Crystal, Space group, System, measured, Theory, Calculated lowest direct bandgap [eV]
Cd2SSe, #156, -, -, GGA-PBE, 0.597
SiCN2H5BrCl2, #25, at 0.5 GPa, -, HSE06@PBE, 1.789
h-BN, P63/mmc, at 1.5 GPa, "BN (hexagonal (layered), P63/mmc): smallest direct gap = 6.42 eV (film, 300 K, photocurrent excitation spectroscopy)", HSE06@PBE, 4.700
Li4SrSe2I2, #123, "+2% uniaxial strain along [110], other dimensions held", -, GGA-PBE, 2.130
SnMoS4, #187, at 0.5 GPa, -, HSE06@PBE, 1.626
YAl3N4, Cm, -, -, r²SCAN, 3.612
WMoS4, -, "sheet, +3% biaxial strain in its plane", -, rev-vdW-DF2, 1.470
CuPt-ordered Ga2PAs, -, on the lattice of Al2PAs, "GaP0.5As0.5 (alloy, F-43m): smallest direct gap = 2.04 eV (polycrystal, 1e+17 carriers per cm³, 300 K, electroreflectance)", HSEsol, 1.749
K2TaSbO6, #123, -, -, GGA-PBEsol, 1.442
Si, -, -, "smallest direct gap = 3.4 eV (298 K, at Γ)", r²SCAN, 2.757
ice VIII (H2O), I41/amd, -1% biaxial strain in the (001) plane, "unstrained H2O (ice, P63/mmc): optical gap = 7.4 eV (ultraviolet absorption edge)", PBE+D3(BJ), 5.683
W2TeO9, #65, +3% shear strain between [100] and [001], -, GGA-PBE, 1.387
Ga4AlAs5, I-4, -, "Al0.2Ga0.8As (alloy, F-43m): band gap = 1.76 eV (film, low temperature, -400 mV bias, photocurrent onset)", PBE0@PBE, 2.138
AlNbN2Br2, #6, +0.5% biaxial strain in the (100) plane, -, PBE0@PBE, 3.974
KNaH4N2, Pm, at 4.5 GPa, -, r²SCAN, 2.808
AgHF2, #166, at 4 GPa, -, HSE06@PBE, 3.657
W3MoSe8, #25, -, -, HSE06, 1.616
orthorhombic tridymite (SiO2), #20, -, "SiO2 (P42/mnm): optical gap = 8.75 eV (single crystal, 290 K, optical absorption threshold)", GGA-PBE, 5.538
wurtzite AlN, P63mc, -, "band gap = 6.2 eV (wurtzite, 298 K)", HSE06, 5.691
LiTaO3, #63, -, LiTaO3 (R3c): smallest direct gap = 4.9 eV (298 K), HSE06@PBE, 5.666
Sc3In2N5, #12, -, -, HSE06, 2.873
Zn3S2Se, #21, "+2.4% uniaxial strain along [010], other dimensions held", -, HSE06@PBE, 1.784
GaAl2BAs4, #8, +2.4% uniaxial strain along [100], -, PBE+D3(BJ), 0.286
MgCdZn2S4, #156, -, -, GGA-PBE, 1.588
ZnSnPAs, P3m1, -, -, HSE06, 0.569
β-Y2Si2O7, #12, -, -, HSE06@PBE, 6.692
Ga2PN, #115, -, -, HSE06, 0.308
M'-YTaO4, -, "+3% biaxial strain in the (100) plane, other dimensions held", unstrained YTaO4 (C2/c): band gap = 5.0 eV (transmittance), GGA-PBE, 4.395
CuGaS2, #194, -, CuGaS2 (I-42d): band gap = 2.43 eV, LDA, 0.480
CsMgF3, Pm-3m, -, -, GGA-PBEsol, 6.871
ZnTe, -, -, "band gap = 2.25 eV (cubic, 300 K)", PBE0, 2.728
anti-CdCl2-type Cs2O, -, -, "smallest direct gap = 2.2 eV (powder, 4.2 K, optical absorption)", PBE0, 3.305